As measured, CsF (Fm-3m) has a volume of 27.11 Å³/atom (diffraction). r2SCAN0 predicts that rock-salt CsF [Fm-3m] has a cell volume per atom of 27 Å3/atom.
r2SCAN gives RbSc(SeO3)2 [No. 186] a formation energy per atom of -1.9 eV per atom.
B3LYP predicts that LaAu [No. 62] has a cell volume per atom of 29 Å3/atom.
Experiment gives RbCl (Fm-3m) a zone-centre LO phonon of 173 cm⁻¹ (NaCl structure, 80 K, inelastic neutron scattering). HSEsol gives rock-salt RbCl [No. 225] a highest Γ phonon frequency (with NAC) of 173 cm-1 and a zone-center LO phonon frequency of 173 cm-1.
In experiments on BaTiO3 (Pm-3m), the bulk modulus is 200 GPa (cubic perovskite). optB86b-vdW predicts that cubic perovskite BaTiO3 has a bulk modulus of 174 GPa.
r2SCANh predicts that Ba8Sn4S15 [No. 29] has a formation energy per atom of -1.8 eV per atom.
As measured, FeTe2O5Br (P21/c) has an ordered moment of 4.02 μB (single crystal, for Fe, amplitude of incommensurate modulated moment, combined 1.8 K and 5 K data, neutron diffraction). r2SCAN+rVV10 gives FeTe2O5Br [No. 14] a spin magnetic moment of Fe of 3.83 μ_B.
HSE06+D3 predicts that full-Heusler Ni2ZrSn has a formation energy per atom of -0.7 eV per atom.
PBEsol gives inverse spinel NiFe2O4 [Imma] a cell volume per atom of 10 Å3/atom.
r2SCAN0 predicts that Mn3Ta2O8 [No. 88] has a formation energy per atom of -2.7 eV per atom.
Measurements on InN (P63mc) find a formation enthalpy of -21 kJ/mol (wurtzite, 298 K). BLYP gives wurtzite InN [P63mc] a formation energy per atom of 0.2 eV per atom.
In experiments on ZnSnP2 (I-42d), a = 5.652, c = 11.305 Å (chalcopyrite, 298 K). PBE+D3 gives chalcopyrite ZnSnP2 a lattice constant a of 5.630 angstrom and a unit-cell parameter c of 11.293 angstrom.
As measured, ZnO (P63mc) has a band gap of 3.44 eV (0 K). LC-ωPBE predicts that wurtzite ZnO [P63mc] (on the r2SCAN structure) has a calculated minimum direct energy gap of 7.74 eV.
r2SCAN0 predicts that CuHg(SeO3)2 [No. 14] has a calculated bandgap of 5.2 eV.
When CsO2 (I4/mmm) is measured, the volume is 24.55 Å³/atom (diffraction). r2SCANh predicts that tetragonal CsO2 [No. 139] has a cell volume per atom of 23 Å3/atom.
In the lab, CsI (Pm-3m) shows a C44 of 6.29 GPa (CsCl type, single crystal, 298 K). HSEsol predicts that B2 CsI has an elastic stiffness constant C33 of 24.6 GPa, an elastic stiffness constant C44 of 6.7 GPa and an elastic stiffness constant C66 of 6.7 GPa.